Calculated properties

PBE predicts that BiFeO3 [R3m] has a hole mass (harmonic mean over directions) of 1.327 m_e and a largest spin moment on one atom of 3.709 μB. When BiFeO3 (R3c) is measured, the ordered moment is 3.9 μB (for Fe, give or take 0.2, including the spin that spreads onto neighbouring oxygen, at 5 K, by inelastic neutron scattering, on a single crystal). r2SCAN gives InGaAlP3 [Imm2] (+3% biaxial strain in the (001) plane) a hole mass (harmonic mean over directions) of 0.294 m_e. PBEsol gives cubic perovskite cesium germanium tribromide a hole mass (harmonic mean over directions) of 0.038 m_e. PBE gives monoclinic Li6Hf2O7 [C2/c] (+2.4% [100] uniaxial strain, lateral dimensions fixed) a hole mass (harmonic mean over directions) of 1.259 m_e, an energy relative to the unstrained cell of 3.575 meV/atom and a uniaxial stress, positive in tension of 4.910 GPa. PBEsol predicts that TiSiO4 [C2] has a hole mass (harmonic mean over directions) of 1.565 m_e. LDA (VWN) predicts that trigonal InAl2P3 [P3m1] has a hole mass (harmonic mean over directions) of 0.287 m_e. PBEsol predicts that orthorhombic Ba2SrTi3O9 [Amm2] (-1.6% biaxial strain parallel to (001)) (remark: doubtful) has a hole mass (harmonic mean over directions) of 1.216 m_e. PBE predicts that rhombohedral Ga2Al2BP5 [R3m] ([11-20] axis strained uniaxially by -4.5%) has a hole mass (harmonic mean over directions) of 0.294 m_e, an energy relative to the unstrained cell of 17.10 meV/atom and a uniaxial stress, positive in tension of -6.527 GPa. LDA gives tetragonal BTO ([001] axis strained uniaxially by -1.5%) (remark: doubtful) a hole mass (harmonic mean over directions) of 1.201 m_e. LDA predicts that rhombohedral SnSb2O6 [R3] ([11-20] axis strained uniaxially by +0.5%) (remark: doubtful) has a hole mass (harmonic mean over directions) of 2.328 m_e. PBE+D3(BJ) predicts that rhombohedral Zn3InGaO6 [R3m] has a hole mass (harmonic mean over directions) of 0.896 m_e. PBEsol predicts that ZnGa2S2Se2 [C2] has a hole mass (harmonic mean over directions) of 0.326 m_e. PBEsol predicts that MgCdGa2Al2O8 [Imm2] (-1% uniaxial strain along [100]) has a hole mass (harmonic mean over directions) of 1.443 m_e, an energy relative to the unstrained cell of 0.742 meV/atom and a uniaxial stress, positive in tension of -2.091 GPa. PBEsol+SOC predicts that hexagonal ordered W0.5Mo0.5S2 [P-6m2] (-2.4% biaxial strain parallel to (0001)) has a hole mass (harmonic mean over directions) of 0.794 m_e. PBE predicts that TiO2-II [Pbcn] (+3% biaxial strain in the (010) plane, other dimensions held) has a hole mass (harmonic mean over directions) of 1.571 m_e, an energy relative to the unstrained cell of 26.77 meV/atom and a mean in-plane stress, positive in tension of 13.36 GPa. Measurements on unstrained TiO2 (anatase, I41/amd) find a hole mass of 0.8 m_e (298 K). PBE predicts that tetragonal strontium yttrium niobate [P4/mmm] (remark: doubtful) has a hole mass (harmonic mean over directions) of 0.685 m_e.